DFT results

r²SCAN+rVV10 run on AgAlMg2S4 (I-42m) finished: net magnetic moment μ = 0.00 μ_B/atom
r2SCAN run on (11-20) As3Ga2SrY surface (P3m1) finished: r2SCAN E_ads(NH3, molecular) = -1.11 eV
r2SCAN run on HfN2TeZr2 (P63/mmc) finished: net magnetic moment μ = 0.00 μ_B/atom
HSE06 run on Ac2GdI2KO4 (P4/mmm) finished: calculated min. direct gap = 3.67 eV, calculated SOC-corrected band gap = 3.54 eV
r²SCAN+U ΔSCF, scaled to measurement run on CaLi2N4NaPSr (P21), site: Sr finished: estimated lowest 4f→5d absorption energy of Ce³⁺ = 2.52 eV
r²SCAN+rVV10 run on CsCl-type LaTl (Pm-3m) finished: B0 = 55 GPa
r2SCAN run on As2In2Sr (P63/mmc) finished: formation enthalpy = -0.81 eV atom⁻¹
r2SCAN run on (112) BNb2 surface (I4/mcm) finished: surface energy per unit area = 2.88 J m⁻²
r²SCAN+rVV10 (on a learned potential's structures, which DFT didn't relax again where its forces were small, with any size correction from that potential's own relaxations) run on NdAgCl4 (P-1) finished: activation energy for chlorine migration by the vacancy mechanism along the most favourable path = 0.37 eV
r²SCAN+rVV10 run on Cs2NiC2 (P-3m1) finished: theoretical density = 4.34 g/cm3, decomposition energy ΔEd (compound minus competing phases) = 108 meV/atom, cohesive energy (E_coh) = 4.31 eV atom⁻¹
HSE06 run on BiO2 (C2/c) finished: calculated min. direct gap = 2.34 eV, calculated SOC-corrected band gap = 2.21 eV, theoretical density = 8.94 g/cm3; vs experimental value: optical gap 2.0 eV (at an unstated temperature)
HSE06 run on MoO4Zn (P2/c) finished: calculated min. direct gap = 3.55 eV, calculated SOC-corrected band gap = 3.54 eV; vs experimental value: optical gap 3.17 eV (at an unstated temperature, by optical absorption, on a powder of microcrystals), band gap 3.22 eV (wolframite)
r²SCAN+rVV10 run on (001) La2PbSb2Te3 surface (P4/nmm) finished: work function = 4.22 eV
r²SCAN+D4 run on NbTeCl (C2/m) finished: B0 = 30 GPa
HSE06 run on HfLu2S6Sn (C2/m) finished: calculated min. direct gap = 2.35 eV
r2SCAN run on Li2NiGe (F-43m), (111) surface finished: r2SCAN E_ads(H2, molecular) = -0.05 eV
r2SCAN run on Zr2N (I41/amd), (101) surface finished: work function = 2.85 eV
r²SCAN+rVV10 run on BiLa3Te3 (R3c) finished: theoretical density = 7.32 g/cm3, decomposition energy ΔEd (compound minus competing phases) = -19 meV/atom, cohesive energy (E_coh) = 4.99 eV atom⁻¹
r²SCAN+rVV10 run on PbSi2O6 (P-31m) finished: modulus of rigidity (G) = 130 GPa, modulus of elasticity in tension = 326 GPa
r2SCAN run on AsCdP (I212121) finished: mean atomic volume = 23.8 Å³ per atom
HSE06 run on Ba6Cu4Sc3InO10S4 (Amm2) finished: calculated SOC-corrected band gap = 2.96 eV; vs experimental value: Ba3Sc1.5In0.5O5Cu2S2 (alloy, I4/mmm): band gap 2.8 eV (diffuse reflectance)
r2SCAN run on InO6ScSnZn (R3) finished: formation enthalpy = -2.27 eV atom⁻¹
r2SCAN run on Cu6LaO24Ti8 (Pm-3) (remark: the magnetic order is undecided) finished: net magnetic moment μ = 0.03 μ_B/atom
r2SCAN run on LiNO2Zr2 (P-3m1) finished: calculated band gap = 0.00 eV
G0W0 with spin-orbit coupling run on Se4SiSn2 (P212121) finished: calculated band gap = 2.15 eV
r²SCAN+U run on Rb2Ba2Mn3TeO12 (P-3m1) finished: net magnetic moment μ = 0.00 μ_B/atom
r²SCAN+rVV10 run on zincblende GaSb finished: formation enthalpy = -0.21 eV atom⁻¹; vs experimental value: formation enthalpy -41.9 kJ/mol
r2SCAN run on (010) AgBiGa4Ni3Rh2 surface (Cmcm), spin polarisation off finished: surface energy per unit area = 0.20 J m⁻²
r2SCAN run on Mo2ReIr2B3 (P3m1), (0001) surface finished: surface energy per unit area = 1.97 J m⁻²
r²SCAN+rVV10 run on AsGaS4 (I-4), V_As^× defect finished: ΔM_tot per vacancy = 1 Bohr magnetons
HSE06 run on BiCsO2 (Pbcm) finished: calculated min. direct gap = 3.90 eV
r2SCAN run on BaBeN6Sr4TiZn (P4/nmm) finished: modulus of rigidity (G) = 32 GPa, modulus of elasticity in tension = 84 GPa